First-principles data

Crystal & Space group & System & Method & Result & experimental value \\
\hline
lithium calcium osmium oxide (LiCa3OsO6) & R-3c & - & optB86b-vdW & average volume per atom 12 Å^3/atom & volume = 12.17 Å³/atom (290 K, diffraction) \\
Li2CdGeS4 & Pmn21 & - & BEEF-vdW & ΔHf -0.9 eV/atom & - \\
α-cadmium arsenide & I4_1/acd & - & HSE06+D3 & a-axis lattice constant 12.628 Å; cell parameter along the c axis 24.781 Å & a = 12.665, c = 25.516 Å (body-centred tetragonal I41/acd, single crystal, X-ray diffraction) \\
monoclinic violet tungsten oxide & - & - & optB86b-vdW & net spin moment 0.0 μ_B/atom & - \\
B33 ZrNi & Cmcm & - & r2SCANh & Debye temperature θD 301 K & Debye temperature = 270 K (CrB type) \\
C15 ScIr2 & Fd-3m & - & revPBE & a-axis lattice constant 7.432 Å & a = 7.346 Å (C15 Cu2Mg type) \\
gadolinium arsenide & Fm-3m & - & vdW-DF-cx & Gd spin magnetic moment ms 6.94 μ_B & - \\
fcc strontium & - & - & vdW-DF2 & net spin moment 0.0 μ_B/atom & - \\
Ag2PdO2 & Immm & on the r2SCAN structure & QSGW & theoretical min. direct gap 2.56 eV & - \\
chromium(III) oxychloride & Pmmn & cell and atomic positions from r²SCAN+U+rVV10 & r2SCAN with its own U and V & Cr spin magnetic moment ms 2.52 μ_B & - \\
ZnAs2 & P21/c & on the r2SCAN structure & G0W0 from r2SCAN & theoretical band gap Eg 1.0 eV & band gap = 0.98 eV (300 K, exciton line in transmission plus binding energy) \\
lithium thiogallate & Pna2_1 & - & GGA-PBEsol & average volume per atom 20 Å^3/atom & volume = 19.90 Å³/atom (diffraction) \\